ordered AlAs0.5Sb0.5 (R3m, No. 160)
functional: PET-OMat-S (machine-learned potential)
remark: without LO-TO splitting
highest Γ-point phonon frequency: 349 cm⁻¹

Na3SI (Pm-3m, No. 221)
functional: HSE06@PBE
theoretical minimum direct energy gap: 3.418 eV

BaCaHf2O6 (I-42m)
functional: MACE-MPA-0+D3(BJ) (machine-learned potential)
wavenumber of the lowest-lying optical phonon at the Brillouin zone centre (negative if imaginary): -104.2 cm⁻¹

ordered AlAs0.25P0.75 (P-43m, No. 215)
functional: MACE-MPA-0+D3(BJ) (machine-learned potential)
formation energy: -0.5 eV/atom

ordered Mg0.25Zn0.75O (I-42m, No. 121), +3% equibiaxial strain in (001)
functional: GLLB-SC
theoretical electronic band gap: 3.1 eV
expt.: Mg0.25Zn0.75O (alloy, wurtzite, P63mc): band gap = 3.8 eV (film, 300 K, optical absorption)

Bi3Sb (R3m, No. 160), +1.5% equibiaxial strain in (0001)
functional: PBEsol+D3(BJ)
strain energy per atom: 4.161 meV atom⁻¹
average in-plane normal stress (+ tensile, − compressive): 1.277 GPa

Pb3ZrTi2O9 (Cmmm, No. 65)
functional: SevenNet-0+D3(BJ) (machine-learned potential)
volume: 13 Å³ per atom

In3Al2As5 (Cm), +1.5% biaxial strain in the (001) plane
functional: DFT-r2SCAN
longest In–X distance (X = first-shell neighbor): 2.665 Å
strain perpendicular to the (001) plane: -1.257 %

RuNiGeSi (Pm), -3% biaxial strain in the (001) plane
functional: DFT-PBE
volume: 13 Å³ per atom

Zn4S2SeTe (P1), P1 order with 58% unlike pairs
functional: DFT-PBE
density ρ: 4.761 g/cm3
mean nearest-neighbor separation: 2.414 Å
a-axis lattice constant: 6.986 Å
b: 8.066 Å
c lattice constant: 8.067 Å

Ba2SrHf3O9 (P4/mmm)
functional: SevenNet-l3i5 (machine-learned potential)
volume: 15 Å³ per atom

Al3As2Sb (P3m1, No. 156), -0.75% uniaxial strain parallel to [0001]
functional: PET-MAD-S 1.6 (machine-learned potential)
remark: without LO-TO splitting
highest Γ-point phonon frequency: 372 cm⁻¹

Zr4TaNbMo2N8 (Fmm2, No. 42), +3% equibiaxial strain in (001)
functional: DFT-PBEsol
longest Nb–X distance (X = first-shell neighbor): 2.244 Å
strain perpendicular to the (001) plane: -1.982 %

ZrSi5N8 (R-3m, No. 166)
functional: DFT-PBEsol
single-crystal elastic constant C13: 120.2 GPa
single-crystal elastic constant C33: 501.2 GPa
single-crystal elastic constant C44: 171.6 GPa
Poisson's ratio (Voigt–Reuss–Hill average): 0.216
isotropic aggregate V_P: 10.68 km/s
speed of sound (shear waves, polycrystal): 6.429 km/s

Cr2WHfN4 (P3m1, No. 156), -1% equibiaxial strain in (0001)
functional: DFT-PBEsol
remark: doubtful
D(E) averaged from about 0.4 eV below to about 0.4 eV above E_F: 0.505 states/eV per atom
strain energy per atom: 4.197 meV atom⁻¹
average in-plane normal stress (+ tensile, − compressive): -7.070 GPa

ordered InP0.5Sb0.5 (P-4m2, No. 115), with the lattice vectors of In2PAs
functional: DFT-PBE
remark: without LO-TO splitting
highest Γ-point phonon frequency: 309 cm⁻¹